HfMn₄Al₈ [I4/mmm, #139], +0.75% [110]/[001] shear strain / DFT-PBE / computed bandgap 0.0 eV
2H-gallium monosulfide / PET-OMat-S+D3(BJ) (machine-learned potential) / mean atomic volume 21 Å^3/atom [measured: volume = 21.57 Å³/atom (diffraction)]
HfGe₂TiO₈ [C2/m, #12], +2% (010) biaxial strain / DFT-PBEsol / mean atomic volume 11 Å^3/atom
wurtzite carborundum, +1.5% (0001) biaxial strain, out-of-plane dimension fixed / DFT-PBEsol / frequency of the lowest Γ-point optical mode (negative values denote imaginary frequencies) 253.0 cm-1
LiIn2Ge2 [I41/amd] / WC / computed bandgap 0.0 eV
Ti₂NbVO₈ [Cmm2, #35] / rev-vdW-DF2 / net magnetic moment μ 0.2 μB/atom
NiZnSiO4 [Pnma] / DFT (r2SCAN) / maximum atom-resolved spin moment 1.700 μ_B
PbCdS₂ [P4/mmm, #123], 1.5 GPa / DFT-PBEsol / density of states N(E) averaged over approximately EF ± 0.2 eV 0.150 states/eV per atom / ⟨vF⟩ 6.819 10⁵ m/s
Ca₂ZnO₃ [Immm, #71], +3.6% (001) biaxial strain / HSE06@PBE / computed minimum direct energy gap 3.817 eV
CoFe [P21/m] / DFT-PBE / net magnetic moment μ 2.2 μB/atom [measured: CoFe (CuZn type, Pm-3m): saturation moment per atom = 2.35 μB (0 K, ordered state)]
Ca₅ZnO₆ [P2/m, #10] / DFT (r2SCAN) / mass per unit volume 3.800 g/cm3 / average nearest-neighbor distance 2.331 angstrom / lattice parameter a 5.801 angstrom / b-axis length 3.341 angstrom / lattice constant c 8.157 angstrom / conventional-cell β 90.44 deg
YInAlN₃ [Imm2, #44] / DFT (r2SCAN) / longest N–X distance (X = first-shell neighbor) 2.426 angstrom
ZrSnSe₄, nanosheet, in-plane strain: +0.75%, biaxial / DFT-PBE / workfunction 5.9 eV
GeSi₅C₆ [P3m1, #156], uniaxial [112̄0] strain of +1.5% / DFT-PBE / electron effective mass 0.41 m0
MnNiCl₂I₂ [Cm, #8], uniaxial [001] strain of +1.6% / rev-vdW-DF2 / lattice parameter a 12.53 angstrom / b-axis length 3.787 angstrom / lattice constant c 6.657 angstrom / mass per unit volume 4.682 g/cm3 / average nearest-neighbor distance 2.572 angstrom / minimum distance from Mn to its nearest neighbors 2.516 angstrom
Li₂H₂SbCl [Pm, #6] / DFT-PBEsol (remark: doubtful: it includes the strain energy of another functional's geometry) / enthalpy of formation -0.6 eV/atom